Calculated properties

## Sn2MoHfS8 (C2/m, No. 12), at a pressure of 2 GPa
HSE results
density of states within about 0.4 eV of the Fermi level: 0.220 states/eV per atom

## AgPt2Pd6 (Immm, No. 71)
HSE12s results
density of states within about 0.4 eV of the Fermi level: 0.845 states/eV per atom
energy of mixing from Pt8Ag and Pd8Ag in the I4/mmm structure: -11.52 meV/atom

## V5Ge (Cmmm, No. 65)
BLYP results
density of states within about 0.4 eV of the Fermi level: 1.016 states/eV per atom

## AuIrSr4 (P4/mmm, No. 123)
DFT-LDA results
density of states within about 0.4 eV of the Fermi level: 0.372 states/eV per atom

## Au4Cr (C2/m, No. 12), (001) in-plane biaxial strain of +4.5%
HSE results
density of states within about 0.4 eV of the Fermi level: 0.303 states/eV per atom
largest spin moment on one atom: 4.123 μB
energy relative to the unstrained cell: 27.35 meV/atom
mean in-plane stress, positive in tension: 4.370 GPa
lab value: unstrained Au4Cr (Au4X structure, I4/m): ordered moment 3.2 μB (for Cr, literature magnetic measurement)

## Mo2Nb3 (Fmmm, No. 69)
HSEsol results
density of states within about 0.4 eV of the Fermi level: 0.679 states/eV per atom

## Fe3Ta2Sc (P4/mmm, No. 123)
r²SCAN results
density of states within about 0.4 eV of the Fermi level: 0.607 states/eV per atom
spin polarisation near the Fermi level: 40.13 %
highest zone-centre vibration of the computed cell: 289.8 cm⁻¹
largest spin moment on one atom: 1.308 μB

## In7NAs6 (R3m, No. 160), in the In7NP6 lattice
r²SCAN results
density of states within about 0.4 eV of the Fermi level: 0.059 states/eV per atom

## Ba4Zn3CdSn4 (Imm2)
HISS results
density of states within about 0.4 eV of the Fermi level: 0.186 states/eV per atom

## AlCuPt2 (P4/mmm, No. 123)
GGA-PBEsol results
density of states within about 0.4 eV of the Fermi level: 0.212 states/eV per atom

## Pt8Ir3Co (C2/m, No. 12)
HISS results
density of states within about 0.4 eV of the Fermi level: 0.407 states/eV per atom
spin polarisation near the Fermi level: -13.18 %
largest spin moment on one atom: 2.531 μB

## Pb2Ag4S2Te3Se (P1, No. 1)
r²SCAN results
density of states within about 0.4 eV of the Fermi level: 0.464 states/eV per atom
shear modulus (Hill average): 9.17 GPa
Young's modulus (Hill average): 25.67 GPa
Poisson's ratio (Hill average): 0.400
longitudinal speed of sound in a polycrystal: 2.965 km/s
transverse speed of sound in a polycrystal: 1.212 km/s

## Au3Nb3Ti3Mn2Zr (Cmm2, No. 35)
GGA-PBEsol results
density of states within about 0.4 eV of the Fermi level: 0.955 states/eV per atom
spin polarisation near the Fermi level: -7.44 %
highest zone-centre vibration of the computed cell: 258.5 cm⁻¹
largest spin moment on one atom: 2.446 μB
energy of mixing from MnTiNbAu and ZrTiNbAu in the P4mm structure: 33.21 meV/atom

## InAl5As6 (P-31m, No. 162), -2% [1-100] uniaxial strain
DFT-LDA results
density of states within about 0.4 eV of the Fermi level: 0.304 states/eV per atom
energy relative to the unstrained cell: 1.594 meV/atom
uniaxial stress, positive in tension: -1.459 GPa

## WTiV2S8 (Pmm2, No. 25)
GGA-PBEsol results
density of states within about 0.4 eV of the Fermi level: 0.491 states/eV per atom
spin polarisation near the Fermi level: 14.86 %
largest spin moment on one atom: 0.987 μB

## Al8CoFeTi2 (I4/mmm, No. 139)
WC results
density of states within about 0.4 eV of the Fermi level: 0.458 states/eV per atom
spin polarisation near the Fermi level: 10.37 %
largest spin moment on one atom: 0.803 μB

## Ga4Mo2Ti5Hf (C2/m, No. 12)
r2SCAN+SOC results
density of states within about 0.4 eV of the Fermi level: 0.523 states/eV per atom

## Al4HfZrN4 (P2/m)
BEEF-vdW results
density of states within about 0.4 eV of the Fermi level: 0.299 states/eV per atom
shear modulus (Hill average): 110.6 GPa
Young's modulus (Hill average): 272.4 GPa
Poisson's ratio (Hill average): 0.232
longitudinal speed of sound in a polycrystal: 7.167 km/s
transverse speed of sound in a polycrystal: 4.235 km/s

## RhNiCa2 (Immm, No. 71)
HISS results
density of states within about 0.4 eV of the Fermi level: 0.282 states/eV per atom

## Sn2CGe (P3m1)
r2SCAN+SOC results
density of states within about 0.4 eV of the Fermi level: 0.160 states/eV per atom

## ordered Mo0.5W0.5Pt5 (C2/m, No. 12)
vdW-DF2 results
density of states within about 0.4 eV of the Fermi level: 1.138 states/eV per atom

## Ni4PtPdFe2B4 (Amm2, No. 38)
WC results
density of states within about 0.4 eV of the Fermi level: 0.774 states/eV per atom
spin polarisation near the Fermi level: -28.94 %
largest spin moment on one atom: 2.086 μB

## ZnTi4 (I4/mmm, No. 139)
r2SCAN+SOC results
density of states within about 0.4 eV of the Fermi level: 1.149 states/eV per atom

## Hf3ScPd2Au6 (I4mm)
vdW-DF-cx results
density of states within about 0.4 eV of the Fermi level: 0.364 states/eV per atom